DFT results

When AgAuAl2O4 (space group No. 187) (at p = 10 GPa) is calculated with DFT-PBEsol, the average volume per atom is 10 Å³ per atom.

We ran DFT-r2SCAN on BaPd2Pt2Ag (space group Imm2) and found that its average volume per atom is 19 Å³ per atom.

We ran DFT-HSE06 on Cu2HgSnSe2Te2 (space group No. 42) (-0.5% strain applied along the [010] axis) and found that its average volume per atom is 28 Å³ per atom.

When In2Au4PBi (space group No. 139) is calculated with HISS (remark: doubtful: it relaxed to a cell whose proportions differ from the given one's by over 8%), the average volume per atom is 22 Å³ per atom.

When Ge3Si (space group No. 160) (-1% (0001) biaxial strain) is calculated with Tersoff (force field), the average volume per atom is 22 Å³ per atom.

When Al3NP2 (space group No. 115) is calculated with DFT-PBEsol, the average volume per atom is 16 Å³ per atom.

When Ta2HfSnSe8 (space group No. 12) is calculated with rVV10, the average volume per atom is 26 Å³ per atom.

We ran SevenNet-0 (machine-learned potential) on SrZrO3 (space group No. 12) and found that its average volume per atom is 16 Å³ per atom. In the lab, SrZrO3 (Pnma) shows a volume of 13.79 Å³/atom (diffraction).

We ran PBEsol+U on Zn6TiO8 (space group No. 225) and found that its average volume per atom is 10 Å³ per atom.

We ran rVV10 on Bi2P2Te4IBr3 (space group No. 8) and found that its average volume per atom is 33 Å³ per atom.

When ScPdPtZn (space group No. 216) is calculated with MS1, the average volume per atom is 16 Å³ per atom.

We ran DFT-PBEsol on ScNbS4 (space group No. 12) and found that its average volume per atom is 24 Å³ per atom.

We ran r2SCAN-L on beta-cristobalite-type GeO2 (space group No. 122) and found that its average volume per atom is 16 Å³ per atom. In the lab, GeO2 (P42/mnm) shows a volume of 9.22 Å³/atom (diffraction).

When ZnSnF6 (space group R-3) is calculated with DFT-r2SCAN, the average volume per atom is 11 Å³ per atom.

We ran optB88-vdW on CaScB4 (space group P6/mmm) and found that its average volume per atom is 11 Å³ per atom.

We ran r2SCAN+rVV10 on MgZn3S2Se2 (space group Amm2) and found that its average volume per atom is 22 Å³ per atom.

We ran MACE-MPA-0 (machine-learned potential) on TaNi6Tl (space group No. 123) and found that its average volume per atom is 13 Å³ per atom.

We ran HISS on HgSn3Te3Se (space group No. 38) and found that its average volume per atom is 32 Å³ per atom.

We ran DFT-PBEsol on AuSn (space group No. 139) and found that its average volume per atom is 23 Å³ per atom. Experiment gives AuSn (P63/mmc) a volume of 22.35 Å³/atom (diffraction).

We ran HSE12s on Hf2O (space group No. 58) and found that its average volume per atom is 15 Å³ per atom.

When Ga3AlN2P2 (space group P3m1) is calculated with DFT-HSE06, the average volume per atom is 15 Å³ per atom.

When LaY3O6 (space group R3) is calculated with r2SCAN+D3(BJ)-ATM, the average volume per atom is 15 Å³ per atom.

When SnGePb (space group No. 156) is calculated with DFT-PBEsol, the average volume per atom is 32 Å³ per atom.

We ran DFT-HSE06 on CoIr3Ni (space group Cm) (remark: doubtful) and found that its average volume per atom is 13 Å³ per atom.